| compound | space group | system | functional | remark | result | observed |
|---|---|---|---|---|---|---|
| wurtzite CdTe | P63mc | (10-10) surface | HSE06, as a correction to r2SCAN+rVV10 | - | HSE06-calculated ionization energy (IE) 5.77 eV; EA (HSE06) 4.16 eV | CdTe (F-43m): ionisation energy 5.8 eV; CdTe (cubic, F-43m): electron affinity 4.28 eV |
| beta-SiC | - | - | r²SCAN | - | electronic contribution to the dielectric constant from r2SCAN 6.52 | electronic permittivity 6.48 (zincblende) |
| Ni31Ir | I4/mmm | - | r²SCAN | - | calculated band-gap energy 0.00 eV | - |
| Ag₃₂O₁₅ | P4̄3m, no. 215 | spin polarization neglected | r²SCAN | - | average volume per atom 17.8 A^3/atom | - |
| Na₈Tl₇Ni₈(BF₄)F₄₄ (0 1 1) | P1, no. 1 | - | r²SCAN | may be polar | surface energy per unit area 0.39 J m⁻² | - |
| KSbO₂ | C2/c, no. 15 | - | r²SCAN | - | average volume per atom 18.8 A^3/atom | - |
| antiperovskite La₃InN | - | - | r²SCAN | - | average volume per atom 27.2 A^3/atom | volume 26.96 Å³/atom (diffraction) |
| CrCoAs | P6̄2m, no. 189 | - | r²SCAN | - | D_calc 7.74 g/cm³; energy relative to competing phases 47 meV/atom; E_coh 3.92 eV/atom; electronic density of states at the Fermi level N(EF) 0.37 per eV per atom | - |
| TlNdS2 | R-3m | - | HSE06 | 4f levels left out | calculated minimum direct band gap 3.01 eV; calculated SOC-corrected band gap 2.16 eV | - |
| Ag₂TeBr₆ | R3̄, no. 148 | - | r2SCAN+D4 | - | G-modulus 7 GPa; E 19 GPa | - |
| Bi₂₃TcTe₂₄Se₂₄ | Cm, no. 8 | - | r2SCAN+rVV10 | - | formation energy -0.26 eV/atom | - |
| RbBiCdTe₃ | Cmcm, no. 63 | - | r2SCAN+rVV10 | - | calculated band-gap energy 0.99 eV | - |
| Rb₂CN₂ | C2/m, no. 12 | - | r2SCAN+rVV10 | - | calculated band-gap energy 3.49 eV | - |
| TaW | Fd3̄m, no. 227 | interstitial C | r²SCAN | sensitive to the k-mesh | C binding energy (one added atom) -0.09 eV | - |
| Mg₃CdTe₄ | P4̄3m, no. 215 | - | r2SCAN+rVV10 | - | average volume per atom 33.7 A^3/atom | - |
| Sc₄HfCo₅ | P4/mmm, no. 123 | - | r²SCAN | - | maximum on-site magnetic moment 1.16 μB; Js 0.13 T; Fermi-level spin polarization magnitude 33 %; energy gain of the FM state over the most stable alternative spin configuration 9 meV per magnetic atom | - |